Task: estimate the HSE06 result for berlinite-type GaPO4.
Answer: calculated E_g 6.68 eV
When it is measured, the band gap is 7.1 eV.

Task: estimate the rev-vdW-DF2 result for TlF (space group I41/amd, No. 141).
Answer: calculated E_g 2.39 eV

Q: What does DD-r2SCANH with spin-orbit coupling give for SrP2 (space group P21/c, No. 14)?
A: The calculated E_g is 1.60 eV.
As measured, it has a band gap of 1.3 eV (UV-vis spectroscopy).

Q: What does r2SCAN+rVV10 give for H6Si5O2F4 (space group P1, No. 1)?
A: The calculated E_g is 4.27 eV.

Task: estimate the r2SCAN result for SrLa3Si4 (space group Amm2, No. 38).
Answer: calculated E_g 0.00 eV

Q: What does PBEsol give for AcAgSb2 (space group I4/mmm, No. 139)?
A: The calculated E_g is 0.00 eV.

Q: What does DD-r2SCANH with spin-orbit coupling give for wurtzite-derived Zn2PN3?
A: The calculated E_g is 4.76 eV.
In experiments on it, the band gap is 3.8 eV (powder, 295 K, diffuse reflectance).

Task: estimate the HSE06 result for KHgSnF6 (space group P-1, No. 2).
Answer: calculated E_g 3.98 eV